Relaxed structures from a DFT study of Pd on Zr's site in Pb2ZrTiO6 (R3m)

They can include metastable forms and reference structures, such as a clean host or a free molecule. Learned potentials proposed many of the starting structures, and made any amorphous part.

A periodic cell (O36Pb12PdTi6Zr5, charge +4, atomic moments summing to 1.8 μB), relaxed in r2SCAN with forces of up to 0.17 eV/Å left:
60
Lattice="5.7339 -6.621 -4.7477 -2.867 8.2762 -4.7477 5.7339 6.621 4.7477" pbc="T T T"
O 4.424 2.111 -7.762
O 1.712 2.775 -7.587
Ti 2.831 1.592 -6.156
O 4.206 0.657 -5.265
O 3.105 3.296 -5.323
O 7.037 5.546 -5.327
O 1.361 5.557 -5.317
O 4.229 5.907 -5.321
O 6.094 -1.791 -5.22
Pb 5.744 3.31 -5.013
Pb 5.747 -6.521 -4.696
Zr 5.787 0.009 -3.851
Zr 8.612 4.989 -3.914
Zr 2.872 4.96 -3.83
O 4.443 -1.214 -2.853
O 7.438 -0.75 -2.852
O 2.63 6.76 -2.865
O 8.318 6.776 -2.86
O 1.466 9.406 -2.915
O 1.661 -0.684 -2.775
O 1.468 3.826 -2.849
O 7.178 3.966 -2.785
O -1.285 4.247 -2.774
O 4.455 4.226 -2.809
O 4.265 8.937 -2.759
O 5.568 1.686 -2.739
Pb 2.844 1.721 -2.495
Pb 8.651 1.697 -2.493
Pb 0.05 6.753 -2.537
Pb 5.699 -3.323 -2.383
Pb 5.728 6.527 -2.449
Ti 5.844 3.342 -1.594
Ti 2.833 -1.663 -1.469
Ti -0.088 3.337 -1.53
Ti 8.611 -1.583 -1.408
Ti 2.929 8.191 -1.413
O 1.266 2.012 -0.577
O 1.313 7.622 -0.554
O 3.216 -0.03 -0.487
O 8.891 -0.031 -0.466
O 7.033 2.361 -0.471
O 9.935 2.672 -0.5
O 3.976 2.765 -0.452
O 5.911 4.968 -0.543
O 4.136 7.218 -0.453
O 7.078 7.614 -0.485
O 3.008 9.897 -0.476
O 4.243 12.66 -0.416
Pb 5.763 9.893 -0.062
Pb 5.625 0.063 -0.041
Pb 2.825 4.804 0.041
Pb 8.623 4.932 -0.042
Pd 2.777 1.611 0.7
Zr 8.533 1.692 0.932
Zr 5.746 6.524 0.953
O 2.292 3.21 1.735
O 4.302 5.349 1.866
O 5.449 8.294 1.924
O 8.336 3.405 1.959
Pb 5.615 3.137 2.21

A periodic cell (O78Pb26PdTi13Zr12, charge +4, atomic moments summing to 1.8 μB), relaxed in r2SCAN:
130
Lattice="11.4679 -3.3105 4.7477 8.6009 1.6552 -9.4954 2.867 8.2762 9.4954" pbc="T T T"
O 10.052 2.262 -7.601
Ti 8.599 1.657 -6.237
O 9.935 0.679 -5.286
O 15.677 0.735 -5.32
O 7.069 0.977 -5.31
O 12.828 1.013 -5.252
O 8.744 3.298 -5.307
Pb 11.386 3.385 -4.837
Zr 17.209 0.029 -3.898
Zr 11.468 0.028 -3.829
Zr 8.561 4.972 -3.84
O 15.773 -0.991 -2.85
O 18.781 -0.747 -2.867
O 5.489 1.768 -2.869
O 10.198 4.239 -2.879
O 13.057 -0.759 -2.841
O 11.239 1.737 -2.769
O 17.009 1.763 -2.847
O 7.179 3.887 -2.824
O 12.896 3.929 -2.844
Pb 8.586 1.699 -2.501
Pb 14.413 1.62 -2.429
Pb 11.429 6.679 -2.447
Ti 5.627 3.355 -1.553
Ti 11.547 3.368 -1.567
Ti 14.307 -1.643 -1.462
Ti 17.195 3.321 -1.496
O 6.978 2.054 -0.579
O 4.186 2.658 -0.559
O 11.623 4.971 -0.569
O 3.118 -0.003 -0.536
O 8.901 0.034 -0.54
O 14.494 0.009 -0.522
O 12.753 2.381 -0.495
O 18.541 2.36 -0.543
O 15.677 2.63 -0.537
O 9.709 2.801 -0.538
O 6.038 4.873 -0.496
O 9.9 7.258 -0.542
O 12.806 7.6 -0.534
Pb 17.198 -0.006 -0.089
Pb 5.78 0.057 0.006
Pb 11.368 0.08 -0.046
Pb 8.55 4.883 -0.007
Pb 14.352 4.962 -0.026
Pb 11.46 9.868 -0.021
Pd 8.527 1.647 0.662
Zr 2.866 1.664 0.897
Zr 14.296 1.671 0.905
Zr 11.426 6.567 0.887
Zr 17.191 6.657 0.894
O 7.331 0.507 1.704
O 10.125 1.138 1.724
O 8.093 3.244 1.694
O 9.982 5.43 1.834
O 5.521 -1.458 1.87
O 11.221 -1.479 1.854
O 12.825 0.71 1.932
O 4.613 1.101 1.86
O 2.633 3.393 1.888
O 14.191 3.431 1.907
O 19.882 3.411 1.886
O 15.781 5.635 1.919
O 7.368 5.831 1.885
O 13.05 5.912 1.924
O 18.771 5.88 1.892
O 11.284 8.332 1.887
O 15.925 0.964 1.952
Pb 8.625 -1.522 2.228
Pb 11.374 3.183 2.238
Pb 14.393 -1.755 2.273
Pb 17.197 3.444 2.283
Pb 14.228 8.153 2.291
Pb 8.564 8.45 2.273
Pb 5.754 3.303 2.355
Ti 5.674 -0.029 3.314
Ti 11.53 -0.042 3.3
Ti 14.299 4.934 3.294
Ti 20.047 4.987 3.272
Ti 8.605 5.06 3.308
O 9.917 -0.662 4.141
O 5.948 1.687 4.141
O 12.793 -0.994 4.219
O 11.577 1.627 4.221
O 4.215 3.947 4.161
O 9.922 3.964 4.153
O 15.694 3.968 4.221
O 7.082 4.259 4.155
O 18.526 4.272 4.19
O 8.771 6.599 4.242
O 14.47 6.619 4.214
O 20.198 6.582 4.246
O 12.849 4.279 4.264
Pb 8.616 1.67 4.638
Pb 14.303 1.678 4.716
Pb 17.191 6.589 4.729
Pb 5.683 6.68 4.707
Pb 11.515 6.655 4.705
Zr 5.742 3.324 5.638
Zr 11.447 3.321 5.631
Zr 17.22 3.3 5.639
Zr 8.603 8.286 5.647
O 15.818 2.187 6.639
O 10.016 2.311 6.649
O 13.073 2.591 6.649
O 17.067 5.037 6.649
O 5.546 5.081 6.623
O 12.902 7.228 6.633
O 7.136 7.295 6.638
O 7.319 2.609 6.654
O 11.255 5.071 6.677
O 4.44 7.59 6.673
O 10.213 7.599 6.664
Pb 14.306 5.021 7.05
Pb 11.457 0.026 7.058
Pb 8.591 4.934 7.058
Ti 14.307 1.67 8.008
Ti 5.737 6.597 8.016
Ti 11.456 6.628 7.983
O 7.06 5.635 8.942
O 12.803 5.66 8.94
O 18.556 5.68 8.939
O 12.837 0.932 8.951
O 8.765 3.342 8.955
O 14.491 3.285 8.975
O 15.71 5.894 8.961
O 9.926 6.062 8.977
Pb 11.457 3.307 9.47
Zr 14.302 4.996 10.393
O 12.899 3.944 11.417

A periodic cell (O36Pb12PdTi6Zr5, charge -4), relaxed in r2SCAN with forces of up to 0.20 eV/Å left:
60
Lattice="5.7339 -6.621 -4.7477 -2.867 8.2762 -4.7477 5.7339 6.621 4.7477" pbc="T T T"
O 4.191 2.917 -6.82
Ti 2.85 1.713 -6.228
O 4.325 5.623 -5.35
O 1.476 5.77 -5.372
O 4.188 0.702 -5.291
O 7.115 5.747 -5.308
O 5.615 -1.71 -5.224
O 2.528 3.153 -4.979
Pb 0.099 3.232 -4.856
Pb 5.731 3.424 -4.912
Pb 2.955 -1.543 -4.833
Zr 8.614 4.989 -3.961
Zr 5.79 0.015 -3.9
Zr 2.829 4.983 -3.92
Pd -0.541 8.999 -3.738
O 4.224 -0.849 -2.942
O 5.686 1.755 -2.86
O 4.35 4.15 -2.857
O 1.225 4.263 -2.858
O 2.84 6.753 -2.906
O 8.611 6.753 -2.892
O 7.349 9.101 -2.903
O 1.748 9.173 -2.86
O 7.176 -0.884 -2.775
O 7.099 4.142 -2.848
O 4.411 9.003 -2.733
Pb 6.081 -3.324 -2.632
Pb 8.767 1.664 -2.483
Pb -0.084 6.594 -2.505
Pb 5.637 6.703 -2.436
Pb 2.982 1.612 -2.334
Ti 2.897 -1.764 -1.583
Ti 5.846 3.345 -1.569
Ti -0.02 3.355 -1.553
Ti 8.601 -1.606 -1.539
Ti 2.843 8.261 -1.517
O 3.17 -0.038 -0.717
O 1.44 2.639 -0.695
O 10.055 2.39 -0.617
O 7.184 2.48 -0.551
O 4.393 2.581 -0.599
O 7.04 7.437 -0.612
O 1.353 7.481 -0.614
O 8.555 -0.016 -0.509
O 5.708 4.956 -0.526
O 4.265 7.41 -0.544
O 2.829 9.913 -0.525
O 4.385 12.49 -0.471
Pb 2.932 4.466 -0.196
Pb 5.476 0.133 -0.111
Zr 8.605 1.654 0.859
Zr 5.733 6.567 0.869
O 8.638 3.432 1.822
O 5.686 8.409 1.804
O 2.945 3.536 1.871
O 7.279 5.817 1.901
O 4.264 10.692 1.917
Pb 5.272 3.063 2.045
O 4.205 5.885 1.995
Pb 5.779 6.601 4.634

A periodic cell (O78Pb26PdTi13Zr12, charge -4), relaxed in r2SCAN:
130
Lattice="11.4679 -3.3105 4.7477 8.6009 1.6552 -9.4954 2.867 8.2762 9.4954" pbc="T T T"
O 9.999 2.458 -7.558
Ti 8.609 1.662 -6.226
O 7.145 0.796 -5.354
O 15.688 0.694 -5.263
O 9.981 0.79 -5.279
O 12.791 0.803 -5.349
O 8.567 3.311 -5.304
Pb 11.601 3.26 -4.802
Zr 11.493 -0.004 -3.859
Zr 17.221 -0.012 -3.868
Zr 8.626 4.949 -3.869
O 13.026 -0.85 -2.87
O 18.756 -0.857 -2.874
O 17.152 1.737 -2.85
O 5.735 1.806 -2.884
O 11.535 1.788 -2.877
O 7.027 4.198 -2.908
O 15.711 -0.893 -2.84
O 10.081 4.118 -2.793
O 12.743 4.291 -2.795
Pb 14.445 1.627 -2.458
Pb 11.499 6.608 -2.421
Pb 8.632 1.682 -2.233
Ti 5.677 3.357 -1.551
Ti 14.334 -1.645 -1.478
Ti 17.221 3.321 -1.516
Ti 11.532 3.354 -1.516
O 8.881 -0.051 -0.705
O 14.389 0 -0.558
O 4.258 2.512 -0.597
O 12.938 2.51 -0.559
O 15.798 2.48 -0.558
O 18.652 2.497 -0.584
O 10.12 2.581 -0.561
O 7.154 2.688 -0.648
O 17.21 4.982 -0.554
O 12.904 7.424 -0.587
O 10.064 7.455 -0.554
O 2.816 -0.024 -0.517
O 11.459 4.976 -0.478
Pb 8.632 4.53 -0.156
Pb 5.755 -0.039 -0.077
Pb 17.19 0.067 -0.05
Pb 0.057 -0.003 -0.011
Pb 11.229 0.114 -0.032
Pb 14.341 5.02 0.005
Zr 2.908 1.658 0.899
Zr 14.286 1.684 0.883
Zr 11.426 6.598 0.915
Pd 8.054 0.661 1.046
O 15.85 0.808 1.825
O 11.513 8.41 1.85
O 11.412 -1.559 1.87
O 4.488 0.844 1.878
O 10.307 0.878 1.946
O 2.814 3.439 1.856
O 14.383 3.439 1.888
O 20.062 3.415 1.863
O 8.658 3.555 1.9
O 13.027 5.816 1.885
O 15.702 5.791 1.878
O 18.727 5.762 1.89
O 12.938 0.703 1.969
O 7.193 5.77 1.985
Pb 10.984 3.061 2.057
Pb 6.147 3.234 2.106
O 9.955 5.905 2.058
Pb 8.589 -1.714 2.294
Pb 14.267 -1.568 2.317
Pb 17.193 3.343 2.308
Pb 8.603 8.241 2.331
Pb 14.328 8.197 2.321
O 7.07 1.246 2.703
Ti 8.62 4.992 3.249
Ti 5.732 0.021 3.306
Ti 11.454 0 3.253
Ti 14.292 4.936 3.27
Ti 20.093 4.93 3.283
O 12.896 -0.904 4.202
O 9.983 -0.817 4.17
O 17.109 1.708 4.162
O 7.171 3.997 4.16
O 4.292 4.138 4.191
O 9.986 4.088 4.211
O 18.616 4.142 4.173
O 15.779 4.189 4.179
O 14.325 6.641 4.169
O 11.492 1.609 4.261
O 12.95 4.191 4.289
O 20.077 6.543 4.263
O 8.517 6.617 4.276
O 5.413 1.472 4.567
Pb 8.615 1.679 4.614
Pb 14.314 1.683 4.721
Pb 11.524 6.636 4.698
Pb 17.233 6.611 4.714
Pb 5.78 6.666 4.722
Zr 5.734 3.312 5.598
Zr 11.458 3.297 5.587
Zr 17.241 3.294 5.62
Zr 8.617 8.303 5.657
O 7.252 2.462 6.645
O 12.959 2.463 6.648
O 15.623 2.52 6.604
O 5.782 5.091 6.597
O 11.399 5.066 6.602
O 17.194 5.072 6.61
O 12.863 7.299 6.574
O 4.38 7.402 6.633
O 9.968 2.449 6.677
O 7.075 7.446 6.651
O 10.143 7.457 6.651
Pb 14.398 4.86 7.03
Pb 11.522 0.048 7.063
Pb 8.562 4.923 7.062
Ti 11.492 6.54 7.942
Ti 14.394 1.632 7.995
Ti 5.726 6.64 8
O 12.891 0.847 8.918
O 14.346 3.296 8.938
O 12.886 5.712 8.927
O 7.151 5.763 8.923
O 10.015 5.847 8.927
O 15.783 5.761 8.925
O 18.624 5.776 8.938
Pb 11.502 3.259 9.475
Zr 8.621 4.987 10.38
Zr 14.329 4.971 10.366
O 12.835 4.057 11.383
O 8.605 6.755 11.379

A periodic cell (O36Pb12PdTi6Zr5, charge -4), relaxed in r2SCAN with forces of up to 0.17 eV/Å left:
60
Lattice="5.7339 -6.621 -4.7477 -2.867 8.2762 -4.7477 5.7339 6.621 4.7477" pbc="T T T"
O 3.721 2.694 -7.665
Ti 2.864 1.683 -6.238
O 4.272 0.738 -5.307
O 7.112 5.624 -5.316
O 1.363 5.692 -5.291
O 5.84 -1.754 -5.165
O 2.935 3.259 -5.186
O 4.294 5.79 -5.244
Pb 5.72 3.398 -4.867
Zr 5.768 0.001 -3.906
Zr 2.863 5.015 -3.86
Zr 8.616 5.026 -3.884
O 4.208 -0.882 -2.875
O 5.704 1.764 -2.892
O 1.377 4.042 -2.86
O 2.627 6.752 -2.856
O 8.653 6.761 -2.892
O 4.356 8.848 -2.918
Pd -0.007 9.414 -2.852
O 7.209 4.04 -2.781
O 4.394 4.227 -2.77
O 1.991 9.401 -2.823
O 7.225 -0.687 -2.704
O 7.015 8.991 -2.621
Pb 5.969 -3.314 -2.541
Pb 8.47 1.623 -2.462
Pb 0.078 6.761 -2.539
Pb 5.771 6.88 -2.544
Pb 2.908 1.598 -2.304
Ti 2.913 -1.739 -1.552
Ti 5.749 3.39 -1.561
Ti 8.599 -1.633 -1.518
Ti -0.057 3.36 -1.538
Ti 2.896 8.304 -1.495
O 2.79 -0.102 -0.653
O 1.37 2.443 -0.693
O 7.105 2.318 -0.567
O 4.337 2.519 -0.647
O 4.374 7.395 -0.647
O 4.283 12.385 -0.589
O 8.706 -0.016 -0.527
O 10.052 2.472 -0.532
O 5.834 4.872 -0.453
O 7.199 7.345 -0.535
O 1.443 7.522 -0.509
O 3.046 9.866 -0.437
Pb 0.396 0.222 -0.219
Pb 5.571 0.321 -0.067
Pb 2.828 4.385 -0.122
Pb 8.534 5.127 -0.067
Pb 5.727 9.955 -0.028
Zr 8.657 1.649 0.844
Zr 5.653 6.603 0.842
O 8.47 3.404 1.824
O 5.63 8.35 1.843
O 2.595 3.538 1.918
O 4.254 5.648 1.936
O 7.22 5.771 1.853
O 4.401 10.751 1.907
Pb 5.707 3.394 2.243

A periodic cell (O78Pb26PdTi13Zr12, charge -4), relaxed in r2SCAN:
130
Lattice="11.4679 -3.3105 4.7477 8.6009 1.6552 -9.4954 2.867 8.2762 9.4954" pbc="T T T"
O 9.962 2.355 -7.645
Ti 8.577 1.649 -6.23
O 10.046 0.802 -5.33
O 15.778 0.834 -5.283
O 7.163 0.896 -5.263
O 8.715 3.318 -5.312
O 12.894 0.848 -5.242
Pb 11.478 3.264 -4.779
Zr 11.453 -0.036 -3.852
Zr 17.212 -0.017 -3.869
Zr 8.628 4.961 -3.853
O 15.7 -0.913 -2.865
O 11.4 1.732 -2.875
O 5.594 1.758 -2.884
O 7.173 4.001 -2.851
O 10.24 4.213 -2.889
O 13.018 -0.791 -2.811
O 18.759 -0.798 -2.82
O 17.116 1.723 -2.822
O 12.926 3.939 -2.843
Pb 14.381 1.598 -2.427
Pb 11.476 6.719 -2.447
Pb 8.597 1.647 -2.279
Ti 14.309 -1.661 -1.48
Ti 11.543 3.35 -1.519
Ti 17.2 3.322 -1.477
Ti 5.7 3.384 -1.534
O 10.059 2.584 -0.651
O 8.604 -0.1 -0.647
O 4.245 2.548 -0.56
O 7.064 2.457 -0.648
O 15.724 2.523 -0.561
O 10.023 7.39 -0.565
O 12.868 7.511 -0.551
O 2.942 -0.052 -0.492
O 14.476 -0.042 -0.519
O 12.835 2.326 -0.506
O 18.573 2.375 -0.516
O 11.599 4.948 -0.536
O 17.272 4.931 -0.502
Pb 6.116 0.239 -0.169
Pb 17.228 0.044 -0.052
Pb 11.139 0.283 -0.126
Pb 8.612 4.474 -0.08
Pb 14.386 5.043 -0.024
Zr 2.899 1.672 0.89
Zr 14.335 1.657 0.899
Zr 11.447 6.643 0.876
O 15.99 0.909 1.833
O 11.282 -1.501 1.859
O 6.728 0.96 1.858
Pd 8.749 1.139 1.91
O 10.759 1.167 1.903
O 14.248 3.408 1.887
O 20.009 3.394 1.884
O 2.715 3.454 1.868
O 8.329 3.546 1.944
O 10.043 5.636 1.92
O 15.77 5.651 1.885
O 18.713 5.719 1.89
O 13.047 5.826 1.871
O 11.39 8.361 1.923
O 7.29 5.991 2.026
O 13.181 0.562 2.112
O 4.202 0.762 2.08
Pb 5.987 3.172 2.206
Pb 11.464 3.452 2.242
Pb 14.322 -1.572 2.292
Pb 8.692 -1.511 2.261
Pb 17.218 3.497 2.274
Pb 8.55 8.187 2.303
Pb 14.328 8.454 2.293
Ti 8.587 4.946 3.247
Ti 5.716 -0.005 3.268
Ti 11.543 0.031 3.267
Ti 14.322 4.998 3.261
Ti 20.082 4.971 3.282
O 12.854 -1.055 4.19
O 10.057 -0.807 4.236
O 5.852 1.661 4.246
O 9.995 3.997 4.171
O 15.729 4.085 4.184
O 12.877 4.206 4.197
O 18.573 4.223 4.188
O 8.779 6.639 4.206
O 14.434 6.614 4.206
O 17.279 1.638 4.257
O 4.193 4.072 4.277
O 7.13 4.246 4.26
O 20.124 6.555 4.27
O 11.657 1.553 4.377
Pb 11.499 -3.228 4.709
Pb 8.567 1.579 4.651
Pb 14.328 1.737 4.729
Pb 5.667 6.603 4.731
Pb 11.376 6.625 4.695
Pb 17.197 6.62 4.73
Zr 5.754 3.307 5.638
Zr 11.436 3.275 5.629
Zr 17.251 3.291 5.633
Zr 8.568 8.281 5.628
O 5.597 5.058 6.642
O 11.319 5.068 6.564
O 17.102 5.096 6.586
O 7.112 7.283 6.638
O 12.827 7.305 6.617
O 10.101 7.437 6.624
O 10.037 2.349 6.735
O 15.709 2.444 6.666
O 7.294 2.546 6.711
O 13.059 2.631 6.658
O 4.382 7.485 6.669
Pb 14.37 4.813 7.037
Pb 11.452 0.004 7.065
Pb 8.564 4.967 7.071
Ti 11.478 6.545 7.947
Ti 14.366 1.62 8.021
Ti 5.745 6.657 8.028
O 12.821 0.934 8.905
O 7.107 5.657 8.947
O 12.852 5.662 8.903
O 18.605 5.666 8.885
O 9.987 5.789 8.915
O 14.434 3.303 8.971
O 15.776 5.791 8.961
Pb 11.465 3.289 9.481
Zr 8.633 5.047 10.395
Zr 14.319 5.028 10.374
O 12.87 3.992 11.382
O 8.61 6.739 11.438

A periodic cell (O78Pb26PdTi13Zr12, charge -4), relaxed in r2SCAN:
130
Lattice="11.4679 -3.3105 4.7477 8.6009 1.6552 -9.4954 2.867 8.2762 9.4954" pbc="T T T"
O 10.017 2.353 -7.603
Ti 8.618 1.647 -6.229
O 9.996 0.793 -5.296
O 7.119 0.943 -5.302
O 12.805 0.956 -5.342
O 8.69 3.335 -5.336
O 15.673 0.809 -5.186
Pb 11.507 3.241 -4.803
Zr 11.47 -0.023 -3.895
Zr 17.224 0.021 -3.891
Zr 8.603 4.938 -3.853
O 15.765 -0.937 -2.852
O 13.076 -0.778 -2.888
O 18.791 -0.784 -2.878
O 5.539 1.784 -2.941
O 11.503 1.752 -2.923
O 12.89 4.014 -2.902
O 10.183 4.133 -2.875
O 17.187 1.738 -2.793
O 7.127 4.023 -2.847
Pb 14.313 1.647 -2.448
Pb 11.427 6.766 -2.447
Pb 8.61 1.65 -2.26
Ti 5.657 3.382 -1.561
Ti 11.519 3.384 -1.551
Ti 14.313 -1.646 -1.487
Ti 17.203 3.287 -1.505
O 6.96 2.272 -0.732
O 10.187 2.44 -0.651
O 8.684 -0.077 -0.607
O 14.455 0.013 -0.555
O 2.846 0.055 -0.606
O 12.934 2.451 -0.589
O 4.191 2.604 -0.599
O 15.754 2.567 -0.552
O 11.55 4.981 -0.553
O 17.246 4.977 -0.566
O 10.054 7.457 -0.563
O 18.636 2.477 -0.544
O 12.868 7.538 -0.536
Pb 11.077 0.24 -0.201
Pb 17.139 -0.023 -0.076
Pb 8.518 5.016 -0.093
Pb 5.985 0.141 -0.017
Pb 14.403 4.968 -0.024
Pb 11.491 9.883 -0.015
Zr 2.885 1.644 0.882
Zr 14.283 1.664 0.878
Zr 11.461 6.584 0.896
Pd 7.991 2.644 1.018
O 4.49 0.906 1.837
O 15.903 0.893 1.839
O 15.762 5.665 1.839
O 10.252 0.704 1.865
O 2.833 3.413 1.917
O 14.326 3.436 1.87
O 20.07 3.39 1.868
O 9.955 5.654 1.877
O 18.736 5.722 1.889
O 7.277 5.78 1.876
O 13.054 5.848 1.891
O 11.359 8.361 1.899
O 7.126 0.537 1.96
O 12.92 0.773 2.021
O 11.543 -1.63 2.07
Pb 8.7 -1.117 2.072
Pb 11.138 2.983 2.056
Pb 14.336 -1.674 2.293
Pb 5.69 3.352 2.276
Pb 17.173 3.461 2.277
Pb 14.441 8.235 2.298
Pb 8.589 8.335 2.302
O 8.976 3.211 2.683
Ti 11.507 -0.014 3.242
Ti 14.293 4.938 3.241
Ti 5.776 0.023 3.256
Ti 8.624 4.99 3.301
Ti 20.081 5.048 3.261
O 11.375 1.754 4.145
O 14.463 6.643 4.148
O 8.636 6.759 4.142
O 9.955 -0.689 4.186
O 17.262 1.649 4.21
O 5.799 1.723 4.16
O 15.768 4.099 4.155
O 18.617 4.199 4.181
O 7.09 4.328 4.231
O 12.859 -0.763 4.324
O 4.221 4.204 4.29
O 12.927 4.236 4.252
O 20.131 6.59 4.26
Pb 8.627 1.639 4.612
O 10.022 4.518 4.553
Pb 14.31 1.627 4.726
Pb 11.406 6.541 4.698
Pb 5.721 6.633 4.716
Pb 17.263 6.659 4.715
Zr 5.749 3.342 5.617
Zr 11.458 3.32 5.585
Zr 17.198 3.335 5.622
Zr 8.599 8.271 5.629
O 9.965 2.448 6.635
O 12.991 2.448 6.603
O 15.686 2.445 6.639
O 7.286 2.521 6.638
O 17.166 5.081 6.619
O 4.374 7.363 6.592
O 7.067 7.395 6.616
O 10.133 7.388 6.618
O 11.609 5.039 6.712
O 5.724 5.064 6.689
O 12.897 7.359 6.665
Pb 8.594 4.845 7.035
Pb 11.465 -0.004 7.068
Pb 14.262 4.929 7.063
Ti 14.319 1.666 8.019
Ti 5.753 6.61 8.017
Ti 11.477 6.572 7.98
O 12.844 0.903 8.928
O 14.29 3.352 8.908
O 15.778 5.801 8.938
O 18.602 5.781 8.92
O 7.124 5.773 8.971
O 10.03 5.823 8.955
O 12.912 5.818 9.008
Pb 11.498 3.241 9.477
Zr 8.655 5.016 10.381
Zr 14.331 5.041 10.397
O 12.881 3.999 11.378
O 8.449 6.659 11.484

A periodic cell (O78Pb26PdTi13Zr12, charge +3, atomic moments summing to 0.9 μB), relaxed in r2SCAN:
130
Lattice="11.4679 -3.3105 4.7477 8.6009 1.6552 -9.4954 2.867 8.2762 9.4954" pbc="T T T"
O 9.874 2.523 -7.593
Ti 8.567 1.666 -6.222
O 7.192 0.709 -5.3
O 12.935 0.676 -5.291
O 10.045 0.939 -5.274
O 8.418 3.304 -5.313
Pb 11.418 3.311 -4.816
Zr 11.43 -0.041 -3.852
Zr 17.176 0.023 -3.875
Zr 8.575 4.979 -3.867
O 12.883 -1.058 -2.864
O 18.621 -1.061 -2.884
O 11.608 1.721 -2.885
O 9.981 3.902 -2.878
O 6.947 4.246 -2.864
O 12.697 4.217 -2.887
O 15.619 -0.793 -2.831
O 17.309 1.74 -2.84
O 5.83 1.76 -2.804
Pb 8.61 1.643 -2.485
Pb 14.346 1.727 -2.476
Pb 11.426 6.688 -2.482
Ti 11.493 3.338 -1.568
Ti 14.291 -1.629 -1.461
Ti 5.702 3.314 -1.488
Ti 17.179 3.334 -1.505
O 10.128 2.198 -0.617
O 18.664 2.603 -0.557
O 12.994 2.67 -0.613
O 11.215 4.937 -0.622
O 2.685 0.004 -0.527
O 8.302 0.042 -0.549
O 14.121 -0.022 -0.483
O 15.814 2.335 -0.536
O 4.368 2.385 -0.517
O 7.291 2.709 -0.494
O 16.997 4.959 -0.513
O 12.956 7.298 -0.487
O 10.078 7.581 -0.549
Pb 5.84 0.063 -0.062
Pb 11.378 0.058 -0.148
Pb 17.163 0.063 -0.055
Pb 8.586 4.854 -0.119
Pb 14.309 4.941 -0.122
Pb 11.451 9.851 -0.025
Pd 8.675 1.634 0.686
Zr 2.863 1.648 0.908
Zr 14.318 1.702 0.871
Zr 11.337 6.558 0.858
Zr 17.133 6.625 0.906
O 9.881 0.468 1.665
O 7.146 1.071 1.804
O 9.243 3.222 1.767
O 5.911 -1.502 1.874
O 11.702 -1.415 1.866
O 15.688 0.643 1.93
O 4.366 0.728 1.93
O 12.466 1.385 1.861
O 2.97 3.406 1.912
O 14.617 3.423 1.876
O 20.198 3.415 1.897
O 12.555 5.152 1.85
O 7.149 5.39 1.859
O 18.568 5.623 1.921
O 9.739 5.896 1.881
O 15.429 5.96 1.879
O 11.647 8.265 1.916
Pb 8.48 -1.503 2.226
Pb 5.789 3.124 2.25
Pb 14.4 -1.743 2.299
Pb 17.215 3.263 2.276
Pb 14.198 8.273 2.278
Pb 8.545 8.445 2.273
Pb 11.407 3.284 2.477
Ti 14.352 4.906 3.248
Ti 5.625 -0.07 3.305
Ti 11.45 -0.041 3.284
Ti 20.014 4.994 3.279
Ti 8.546 5.072 3.268
O 11.146 1.702 4.135
O 12.925 3.869 4.141
O 10.144 4.293 4.098
O 14.029 6.581 4.133
O 10.087 -0.911 4.177
O 7.216 -0.715 4.175
O 12.931 -0.61 4.208
O 5.606 1.61 4.214
O 17.022 1.672 4.18
O 7.278 3.923 4.156
O 18.67 4.033 4.229
O 4.325 4.251 4.212
O 19.894 6.6 4.233
O 15.763 4.276 4.255
O 8.393 6.579 4.251
Pb 8.538 1.661 4.614
Pb 14.337 1.653 4.721
Pb 17.226 6.536 4.748
Pb 5.642 6.68 4.738
Pb 11.442 6.665 4.677
Zr 5.722 3.335 5.602
Zr 17.217 3.241 5.661
Zr 11.424 3.317 5.694
Zr 8.575 8.306 5.652
O 9.804 2.588 6.644
O 5.84 5.07 6.643
O 7.088 2.289 6.687
O 12.845 2.296 6.653
O 15.562 2.599 6.658
O 17.345 5.003 6.657
O 11.575 5.076 6.673
O 4.241 7.303 6.677
O 9.99 7.275 6.658
O 6.95 7.567 6.651
O 12.694 7.561 6.679
Pb 11.46 0.025 7.063
Pb 14.389 4.901 7.065
Pb 8.554 5.006 7.076
Ti 14.333 1.646 8.027
Ti 5.699 6.61 8.042
Ti 11.423 6.599 7.996
O 15.808 5.647 8.945
O 7.194 5.905 8.941
O 12.942 0.707 8.957
O 14.162 3.323 8.982
O 10.048 5.687 8.966
O 18.651 5.911 8.968
O 12.911 5.996 9.003
Pb 11.453 3.336 9.489
Zr 14.285 5.037 10.406
O 12.706 4.264 11.404

A periodic cell (O36Pb12PdTi6Zr5, charge +3, atomic moments summing to 0.9 μB), relaxed in r2SCAN with forces of up to 0.23 eV/Å left:
60
Lattice="5.7339 -6.621 -4.7477 -2.867 8.2762 -4.7477 5.7339 6.621 4.7477" pbc="T T T"
O 4.421 2.252 -7.707
O 1.575 2.633 -7.58
Ti 2.784 1.664 -6.212
O 5.973 -1.699 -5.267
O 4.184 0.662 -5.331
O 3.093 3.319 -5.328
O 7.052 5.626 -5.274
O 4.239 5.905 -5.272
O 1.275 5.656 -5.171
Pb 5.671 3.319 -4.938
Pb 2.875 -1.524 -4.828
Zr 5.712 -0.042 -3.87
Zr 2.919 4.996 -3.856
Zr 8.607 5.016 -3.916
O 1.716 3.545 -2.856
O 8.397 6.742 -2.851
O 1.531 9.352 -2.913
O 4.334 -1.095 -2.832
O 7.326 -0.696 -2.805
O 1.793 -0.245 -2.838
O 5.099 1.729 -2.845
O 7.198 3.882 -2.803
O -1.152 4.343 -2.842
O 4.53 4.368 -2.806
O 2.65 6.738 -2.802
O 4.278 8.956 -2.805
Pb 5.899 -3.36 -2.526
Pb 8.586 1.643 -2.475
Pb 5.71 6.722 -2.525
Pb -0.038 6.848 -2.517
Pb 2.894 1.678 -2.238
Ti 2.923 -1.741 -1.484
Ti -0.127 3.366 -1.539
Ti 5.817 3.456 -1.538
Ti 8.593 -1.575 -1.424
Ti 2.895 8.243 -1.42
O 3.183 0.129 -0.554
O 1.374 2.182 -0.557
O 6.992 2.322 -0.55
O 8.747 0 -0.477
O 4.05 2.707 -0.526
O 9.94 2.691 -0.522
O 5.936 4.969 -0.456
O 4.204 7.344 -0.49
O 1.326 7.685 -0.482
O 7.058 7.657 -0.532
O 3.049 9.958 -0.528
O 4.22 12.71 -0.498
Pb 0.064 0.06 -0.058
Pb 5.666 0.094 -0.057
Pb 5.754 9.91 -0.1
Pb 2.834 4.867 -0.048
Pd 2.852 1.672 0.743
Zr 8.561 1.728 0.913
Zr 5.693 6.649 0.935
O 2.579 3.34 1.807
O 8.288 3.51 1.931
O 5.392 8.402 1.908
O 4.323 5.57 1.953
Pb 5.537 3.199 2.241
